First-principles data

Q: What does r2SCAN meta-GGA give for CuNaO3Zr (#63)?
A: The m_e* is 1.00 m_e.

Q: What does HSE06 hybrid DFT give for CaGe2O5 (#2) (remark: doubtful: two programs disagree under PBEsol)?
A: The minimum distance from Ge to its nearest neighbors is 1.745 Å.

Experiment gives C15H10O2 (P-1) a volume of 9.78 Å³/atom (296 K, diffraction).
Task: estimate the rVV10 result for C15H10O2 (P-1).
Answer: mean atomic volume 9 Å³/atom

Task: estimate the r2SCAN meta-GGA result for Ag2Pb2Sr (#129).
Answer: mean atomic volume 28 Å³/atom

Q: What does DFT (PBEsol) give for Li3MnZn4 (#123)?
A: The magnetic moment per atom is 0.3 μB/atom.

Q: What does r2SCAN meta-GGA give for Mg4CdHgSe6 (P1)?
A: The mean atomic volume is 27 Å³/atom.

Task: estimate the MACE-MPA-0 (machine-learned potential) result for Co6Mn5Si (#71).
Answer: mean atomic volume 12 Å³/atom

Q: What does HSE06 hybrid DFT give for Cl6Mn2Pb (#162)?
A: The maximum atom-resolved spin moment is 4.573 μB.